When trigonal LuScO3 [No. 156] is calculated with WC, the m_e* is 0.98 mₑ. We ran GW (G₀W₀@PBE) on tetragonal ScGa2AlN4 [No. 111] (at 16 GPa) and found that its calculated energy band gap is 4.16 eV. We ran r2SCAN on IrNi3GeSi3 [Pm] (remark: doubtful: it includes the strain energy of another functional's geometry) and found that its heat of formation is -0.47 eV/atom. When monoclinic Ga2Al3P2As3 [No. 8] (+2.4% biaxial strain in the (001) plane) is calculated with PBE, the E_strained − E_unstrained is 9.372 meV atom⁻¹ and the average in-plane normal stress (+ tensile, − compressive) is 2.759 GPa. When orthorhombic HfMoCo2Si2 [No. 26] is calculated with PBE, the calculated energy band gap is 0.00 eV. We ran PBE on tetragonal Al2O2Se [No. 139] and found that its mass density is 4.331 g/cm^3, its average distance from each atom to its closest neighbor is 2.144 angstrom, its a-axis length is 3.450 angstrom, its c is 10.62 angstrom and its mean Al-site bond distance (CN = 4) is 1.919 angstrom. When RuVO4 [Cmmm] is calculated with PBEsol, the DOS within ~0.2 eV of E_F is 0.573 states/eV per atom. We ran LDA on monoclinic Cs4P3Cl3 [No. 8] and found that its atomic volume is 34.6 A^3/atom. We ran HSE06 on tetragonal Sr3HfTi2O9 [No. 123] (-1.6% biaxial strain in the (110) plane) and found that its calculated lowest direct bandgap is 3.611 eV. When rhombohedral ZrHfC2 [No. 166] (on the lattice of ZrTaC2) is calculated with r2SCAN, the average distance from each atom to its closest neighbor is 2.283 angstrom and the mean Hf-site bond distance (CN = 6) is 2.277 angstrom. When trigonal CdCuS2 [No. 156] is calculated with r2SCAN, the calculated energy band gap is 0.00 eV. When MoCr3Si4 [R3] is calculated with PBEsol, the atomic volume is 12.4 A^3/atom. We ran SevenNet-0 (machine-learned potential) on orthorhombic CuGaSSe [No. 24] and found that its atomic volume is 20.7 A^3/atom. We ran PBE on tetragonal Ta2Se8I [No. 97] (+1.6% biaxial strain in the (001) plane, other dimensions held) and found that its E_strained − E_unstrained is 0.815 meV atom⁻¹ and its average in-plane normal stress (+ tensile, − compressive) is 0.497 GPa. We ran PBEsol on Hf2ZrC3 [P21/m] and found that its DOS within ~0.4 eV of E_F is 0.146 states/eV per atom and its energy relative to the P2/m ordering is -0.589 meV atom⁻¹. When WO3 [P-421m] (+0.5% uniaxial strain along [110]) is calculated with PBEsol, the atomic volume is 13.9 A^3/atom. When unstrained WO3 (P21/c) is measured, the volume is 13.22 Å³/atom (diffraction). We ran MACE-MPA-0 (machine-learned potential) on cubic Sr2HfPbO6 [No. 225] and found that its bulk elastic modulus is 144 GPa. We ran r2SCAN+D3(BJ) on orthorhombic MgZnO2 [No. 26] and found that its lowest Γ-point phonon frequency excluding acoustic modes (imaginary reported as negative) is 98.41 cm⁻¹. When orthorhombic KTa3O8 [No. 59] is calculated with SevenNet-l3i5 (machine-learned potential), the heat of formation is -2.77 eV/atom. When YBiGa2O6 [R3] is calculated with GW (G₀W₀@PBE), the calculated energy band gap is 4.15 eV. We ran PBEsol+D3 on rhombohedral InSbSe3 [No. 160] (+1.5% biaxial strain in the (0001) plane) and found that its orientationally averaged effective hole mass (harmonic average) is 0.266 mₑ, its E_strained − E_unstrained is 3.175 meV atom⁻¹ and its average in-plane normal stress (+ tensile, − compressive) is 1.319 GPa. We ran HSE06 on a sheet of HfS2 and found that its calculated energy band gap is 2.15 eV. When rhombohedral Pt3ISn2N [No. 160] is calculated with rSCAN, the calculated energy band gap is 0.00 eV. When trigonal TaWS3Se [No. 156] is calculated with PBE+D3(BJ), the a-axis length is 3.260 angstrom, the c is 12.18 angstrom, the mass density is 8.003 g/cm^3, the average distance from each atom to its closest neighbor is 2.458 angstrom, the minimum first-shell distance around Se is 2.540 angstrom and the maximum first-shell bond length around selenium is 2.540 angstrom. We ran r2SCAN+D3(BJ) on tetragonal SnZnO2 [No. 99] and found that its atomic volume is 16.8 A^3/atom. When elpasolite Cs2LiLaCl6 (on the lattice of Cs2LiYCl6) is calculated with HSE06@PBE (remark: doubtful), the calculated energy band gap is 8.37 eV. When wurtzite GaN (at 10 GPa) is calculated with PET-OMat-S (machine-learned potential), the atomic volume is 11.1 A^3/atom. When GaN (P63mc) at ambient pressure is measured, the volume is 11.52 Å³/atom (diffraction). When orthorhombic Ba3ZrTi2O9 [No. 35] (at 5 GPa) is calculated with PBEsol, the a-axis length is 5.652 angstrom, the unit-cell edge length b is 16.96 angstrom, the c is 4.091 angstrom, the mass density is 6.291 g/cm^3, the average distance from each atom to its closest neighbor is 2.099 angstrom and the minimum first-shell distance around Ba is 2.750 angstrom. When monoclinic WPt6Al6 [No. 8] is calculated with AM05, the DOS within ~0.4 eV of E_F is 0.402 states/eV per atom. We ran PET-OMat-S (machine-learned potential) on trigonal GePb2 [No. 164] and found that its bulk elastic modulus is 31 GPa. When cubic La4Se3S [No. 221] is calculated with PET-OMat-S (machine-learned potential), the G_VRH is 25.53 GPa, the Young's modulus E in the Hill approximation is 67.99 GPa, the second-order elastic constant C11 is 164.0 GPa, the second-order elastic constant C12 is 19.03 GPa and the second-order elastic constant C44 is 10.40 GPa. We ran PBE on cubic Ta [No. 229] and found that its atomic volume is 18.3 A^3/atom. Measurements on it find a volume of 18.01 Å³/atom (diffraction).